As measured, TiSi2 (Fddd) has a formation enthalpy of -170.9 kJ/mol (powder, high-temperature calorimetry). When C54-TiSi2 is calculated with WC (remark: doubtful: it includes the strain energy of another functional's geometry), the formation energy from the elements is -0.6 eV/atom.

When an antimony-on-tellurium substitution (Sb_Te) (site 4 of 5) in W2Mo2Te5SSe2 [Cm, monoclinic] (site fraction 1/10) is calculated with SevenNet-l3i5 (machine-learned potential) (remark: doubtful: it includes the strain energy of another functional's geometry), the substitutional energy is 0.5 eV.

When ZrTaNb2N4 [P3m1] is calculated with PBEsol, the density of electronic states g(E) within roughly 0.4 eV on either side of the Fermi level is 0.255 states/eV per atom.

When CoNiGeSi [P2_1/m, monoclinic] is calculated with PW91 (remark: doubtful: it includes the strain energy of another functional's geometry), the formation energy from the elements is -0.4 eV/atom.

We ran PBEsol on PtNiSi2 [Pmc2_1, orthorhombic] and found that its lattice parameter along the a axis is 3.447 Å, its length of lattice vector b is 5.783 Å, its unit-cell edge length c is 5.348 Å, its density ρ is 9.655 g/cm^3, its avg. NN distance rNN is 2.318 Å and its shortest interatomic distance d_min is 2.296 Å.

We ran LDA on the monoclinic GaAlO3 (001) surface (5.5 Å thick) and found that its electron affinity is 5.2 eV.

We ran HSE06@PBE on the ordered MgS0.25Se0.75 (11-20) surface [P-6m2, hexagonal] (11.1 Å thick) and found that its electron affinity is 2.8 eV.

We ran r2SCAN on a neutral boron-site vacancy (V_B) (site 3 of 4) in ordered W0.5Mo0.5B2 [R3m, rhombohedral] (24-atom supercell) and found that its density of electronic states g(E) within roughly 0.4 eV on either side of the Fermi level is 0.270 states/eV per atom.